[vdW-DF3-opt2] monoclinic ordered Sn₀.₂₅Ge₀.₇₅Se₀.₃₇₅Te₀.₆₂₅ (Pm), substitutional Ga impurity at the Ge site (GaGe) (site 3 of 6), 8.33% Ga-doped: calculated E_LUMO − E_HOMO = 0.000 eV
[r2SCAN] tetragonal TaPt₄Zn₃ (P4/mmm), substitutional Ga impurity at the Zn site (GaZn) (site 2 of 2), 8.33% Ga-doped: DOS near E_F (about ±0.4 eV) = 0.320 states/eV per atom
[DD-RSH-CAM] scandium orthoaluminate perovskite (Pnma), substitutional Br impurity at the O site (BrO) (site 1 of 2), 1 of 24 replaced: net spin magnetic moment per cell = 1 Bohr magnetons
[r2SCAN] rhombohedral Cd₃Zn₄Te₇ (R3m), substitutional In impurity at the Cd site (InCd) (site 2 of 3), 1 of 9 replaced: unit-cell parameter a = 4.447 angstrom, cell parameter along the c axis = 77.53 angstrom, average distance from the impurity site to the 4 nearest atoms = 2.904 angstrom, relative variation of the volume per atom = 0.847 %
[PBEsol] rhombohedral Cd₄SnS₄Se (R3m): lowest ω_opt(Γ) (< 0 if imaginary) = 46.23 cm^-1
[r2SCAN+SOC] tetragonal Hf₂CoAl₈ (P4/mmm), neutral Al-site vacancy (VAl) (site 2 of 3), 33-atom supercell: DOS near E_F (about ±0.4 eV) = 0.341 states/eV per atom
[HISS] Ti₂RuSi₂, (100) thin film, roughly 9 angstroms thick, using the ordered phase's crystallographic axes, outermost titanium atoms replaced by tantalum: calculated band gap = 0.00 eV
[PBEsol] orthorhombic Ca₂MgSe₃ (Immm), (1 0 0) facet, 8.1 Å thick film: electron affinity (EA) = 3.24 eV
[r2SCAN] orthorhombic Hf₃Ni₂Zn₉ (Immm), (0 1 0) facet, 9.1 Å thick film: average nearest-neighbour interatomic distance = 2.530 angstrom, film thickness t from the outermost nuclear positions = 8.438 angstrom, separation of the closest pair of atoms = 2.449 angstrom
[BEEF-vdW] tetragonal ordered Sr₀.₅Ca₀.₅TiO₃ (I4̄2m), (1 0 0) facet, 5.4 Å thick film: calculated smallest valence-to-conduction band gap at the same k-point = 3.194 eV
[r2SCAN] triclinic Li₂TlMnBr₆ (P1̄), (1 0 0) facet, 15.6 Å thick film: maximum site-projected spin moment = 3.933 Bohr magnetons
[HSE06] orthorhombic ordered MgS₀.₂₅Te₀.₇₅ (Pmn2₁), substitutional Sb impurity at the S site (SbS), 1 of 4 replaced (remark: doubtful: it includes the strain energy of another functional's geometry): substitution energy = 3.61 eV
[r2SCAN] trigonal ordered Cd₀.₂₅Zn₀.₇₅S₀.₇₅Se₀.₂₅ (P3m1): unit-cell parameter a = 3.925 angstrom, cell parameter along the c axis = 26.03 angstrom
[AM05] rhombohedral LiNbO₂ (lithium niobite) (R3m), substitutional Mo impurity at the Nb site (MoNb), 1 of 13 replaced: calculated maximum gap around the Fermi energy = 1.490 eV, calculated E_LUMO − E_HOMO = 0.000 eV
[PBEsol] AuSn, (110) film, about 15 Å thick, with Ag for the outermost Au: average nearest-neighbour interatomic distance = 2.937 angstrom, thickness between the outermost atoms = 12.50 angstrom, substituent–host nearest-neighbor distance in the film = 2.989 angstrom
[HSE06] orthorhombic Sr₂Ta₂O₇ (strontium pyrotantalate) (Cmcm), substitutional As impurity at the O site (AsO) (site 4 of 5), 1 of 28 replaced (remark: doubtful): calculated maximum gap around the Fermi energy = 1.563 eV; vs measured: undoped Sr2Ta2O7 (Cmcm): band gap 4.5 eV
[LDA] rhombohedral La₃Mn₂Sb₃O₁₄ (R3̄m), substitutional Bi impurity at the Sb site (BiSb), 1 of 6 replaced: calculated E_LUMO − E_HOMO = 0.039 eV
[PBE0] tetragonal Ca₂ZnN₂ (I4/mmm): calculated maximum gap around the Fermi energy = 2.330 eV, calculated E_LUMO − E_HOMO = 2.330 eV; vs measured: band gap 1.6 eV (crystalline Ca2ZnN2, powder)
[r2SCAN] orthorhombic MgAg₂TeSe₄ (Imma), neutral antisite Se on the Ag sublattice (SeAg) (site 1 of 2), 32-atom supercell: avg. 1NN radial relaxation around the defect (+ outward, − inward) = -0.023 angstrom, largest displacement of a host atom = 0.068 angstrom
[HLE17] rhombohedral HgGa₄As₄S (R3m), (112̄0) facet, 4.0 Å thick film (remark: doubtful: the cells may differ in a second way, such as a distortion that only some of them made, so their differences needn't come from the stated change): calculated smallest valence-to-conduction band gap at the same k-point = 2.087 eV
[r2SCAN] cubic BeCu (Pm3̄m): unit-cell parameter a = 2.674 angstrom; vs measured: a = 2.695 Å (CsCl type)
[HSE06+D3(BJ)] monoclinic VMo₂NbS₈ (Cm): DOS near E_F (about ±0.4 eV) = 0.327 states/eV per atom
[SCAN] trigonal LaLuO₃ (lanthanum lutetium oxide) (P3m1): calculated band gap = 4.50 eV; vs measured: LaLuO3 (Pnma): optical gap 5.6 eV (at an unstated temperature, on a single crystal)
[PET-OMAD-S (machine-learned potential)] Sr2Ir3AuGa4 (C222), Ge substituting for Ga (site 1 of 3), 1 in 12: substitution energy = -0.09 eV
[HSE06] orthorhombic Ca₂NiCuSn₄ (Amm2), (1 1 0) facet, 7.8 Å thick film: calculated band gap = 0.00 eV
[rVV10] monoclinic CuMnBr₆ (C2/m), neutral Br-site vacancy (VBr) (site 2 of 2), 24-atom supercell: avg. 1NN radial relaxation around the defect (+ outward, − inward) = 0.190 angstrom, largest displacement of a host atom = 0.276 angstrom
[OFR2] monoclinic Ag₉Cu₃Sn₄ (Pm) (remark: doubtful: the k-mesh, or the interpolation on it, may be too coarse): DOS near E_F (about ±0.4 eV) = 0.292 states/eV per atom
[r2SCAN+D4] orthorhombic ordered K₀.₅Na₀.₅C (Pnma), substitutional Sr impurity at the K site (SrK), 1 of 8 replaced: substitution energy = 0.59 eV
[PBEsol] orthorhombic ordered Hg₀.₂Zn₀.₈Te (Imm2), (1 0 0) facet, 6.5 Å thick film: surface energy = 0.31 J m-2
[HSE06] monoclinic Ba₂LaTaO₆ (C2/m), substitutional Mo impurity at the Ta site (MoTa), 1 of 4 replaced: unit-cell parameter a = 10.48 angstrom, b-axis length = 6.087 angstrom, cell parameter along the c axis = 6.145 angstrom, average distance from the impurity site to the 6 nearest atoms = 1.975 angstrom, relative variation of the volume per atom = -0.415 %
[HISS] monoclinic Mn₃Ga₂Al₂ (C2/m), (1 0 0) facet, 4.0 Å thick film: net magnetic moment μ = 1.83 μ_B/atom
[PBEsol] Fe2Si (P-3m1): average volume per atom = 10.4 Å3/atom